First-principles data

r2SCAN+rVV10 run on Sb2Se2S in Pnma finished: bulk modulus = 26 GPa
r2SCAN meta-GGA run on FeSe2 in Pa-3 finished: bulk modulus = 124 GPa [observed: FeSe2 (marcasite, Pnnm): bulk modulus 114.1 GPa (single crystal, 298 K, third-order Birch-Murnaghan fit, K0' fixed at 4.6, single-crystal X-ray diffraction)]
r2SCAN meta-GGA run on Ni3V2O6 in C2/m finished: bulk modulus = 174 GPa
r2SCAN+rVV10 run on LiMnSb in P4/nmm finished: bulk modulus = 34 GPa
r2SCAN meta-GGA run on BiOsO4 in C2/c finished: bulk modulus = 103 GPa
r2SCAN+rVV10 run on ordered Hg0.5Cd0.5S in P-4m2 finished: bulk modulus = 62 GPa
r2SCAN+rVV10 run on PdHg4 in Im-3m finished: bulk modulus = 70 GPa
r2SCAN meta-GGA run on LiMn2Ga in Fm-3m finished: bulk modulus = 71 GPa
r2SCAN+rVV10 run on bismuth manganese trioxide in P6_3cm finished: bulk modulus = 138 GPa
r2SCAN meta-GGA run on Li2Ti5Se8 in Cm finished: bulk modulus = 58 GPa
r2SCAN meta-GGA run on TaMo2GaB4 in Pmmm finished: bulk modulus = 269 GPa
r2SCAN meta-GGA run on Li3Y2InF12 in P2/c finished: bulk modulus = 69 GPa
r2SCAN meta-GGA run on ilmenite-type TiSnO3 in R-3 finished: bulk modulus = 32 GPa [observed: bulk modulus 23 GPa (synchrotron powder diffraction in a diamond anvil cell to 19 GPa)]
r2SCAN+rVV10 run on PdTeO4 in P2/m finished: bulk modulus = 65 GPa
r2SCAN meta-GGA run on Co2AlGe in P-6m2 finished: bulk modulus = 159 GPa
r2SCAN meta-GGA run on MgAu2Al in Fm-3m finished: bulk modulus = 116 GPa
DFT (PBEsol) run on antifluorite dirhodium phosphide finished: bulk modulus = 256 GPa
r2SCAN+U run on BeMn2F6 in C2/c finished: bulk modulus = 63 GPa
r2SCAN meta-GGA run on Mn4Pd3Zn in Pmmm finished: bulk modulus = 126 GPa
r2SCAN meta-GGA run on Zn2Ti3O8 in P-4 finished: bulk modulus = 50 GPa
r2SCAN+rVV10 run on NaGaSn in F-43m finished: bulk modulus = 42 GPa
r2SCAN meta-GGA run on NbMnSi in Pnma finished: bulk modulus = 185 GPa
r2SCAN meta-GGA run on MoCo in P4/mmm finished: bulk modulus = 223 GPa
r2SCAN+rVV10 run on GdIBr in R3m finished: bulk modulus = 23 GPa
r2SCAN+rVV10 run on LiCaSi2 in Pnma finished: bulk modulus = 51 GPa
r2SCAN meta-GGA run on nickel(II) aluminate in I-42d finished: bulk modulus = 229 GPa
r2SCAN meta-GGA run on MnHfN2 in P6_3mc finished: bulk modulus = 184 GPa
r2SCAN meta-GGA run on Mn4Nb8O7 in Cmmm finished: bulk modulus = 188 GPa
r2SCAN+U run on Ca11Fe2O14 in P-3m1 finished: bulk modulus = 122 GPa
r2SCAN+U+rVV10 run on divanadium pentoxide in C2/m finished: bulk modulus = 58 GPa [observed: V2O5 (Pmmn): bulk modulus 50 GPa]
r2SCAN meta-GGA run on La12V6Sn in R-3 finished: bulk modulus = 34 GPa
r2SCAN meta-GGA run on Pt2NiIn in Cmcm finished: bulk modulus = 183 GPa